First-principles data

sodium barium ruthenium oxide (NaBa₃RuO₆) (space group R3̄c); r2SCAN; largest atomic moment: 1.59 μB; magnetisation: 0.00 T; lead of parallel spins over the best other order: -15 meV per magnetic atom
hexagonal rubidium hexafluorogermanate (space group P6₃mc); HSE06 with spin-orbit coupling; calculated band gap: 8.82 eV
sodium gallium germanide (Na₂Ga₅Ge₃) (space group P4̄m2); r2SCAN; formation energy: -0.09 eV/atom
actinium silver selenide (AcAgSe₂) (space group P2₁/c); r2SCAN; net magnetic moment: 0.00 μB/atom
Fe5Al4 (space group I4/mmm); r2SCAN+DMFT at 600 K with a fixed double counting, paramagnetic, with an assumed rate for phonons; resistivity at 600 K by DMFT: 133 μΩ cm
Ba(O₂)₂ (barium superoxide) (space group C2/c), (130) facet; r2SCAN+rVV10; surface energy: 0.39 J/m2
barium zinc selenide (Ba₂ZnSe₃) (space group Pnma), (101) facet; r2SCAN+rVV10; surface energy: 0.61 J/m2
CsAu4Bi4 (space group P42/nmc); r2SCAN+rVV10; net magnetic moment: 0.00 μB/atom
ZnIn2SnO6 (space group R3); r2SCANh; calculated band gap: 2.84 eV
Rb₂PO₃F (dirubidium monofluorophosphate) (space group Pnma); HSE06+D3; volume: 17.6 Å³/atom; vs expt.: volume 17.91 Å³/atom (130 K, diffraction)
Zr₅BN₄ (space group I4/m); r2SCAN; net magnetic moment: 0.00 μB/atom
RuP₄ (ruthenium tetraphosphide) (space group P2₁/c); r2SCAN; density: 4.73 g/cm³; energy above competing phases: 10 meV/atom; cohesive energy: 4.49 eV/atom; vs expt.: RuP4 (r (CdP4 type), P21/c): density 4.86 g/cm³ (298 K, X-ray density)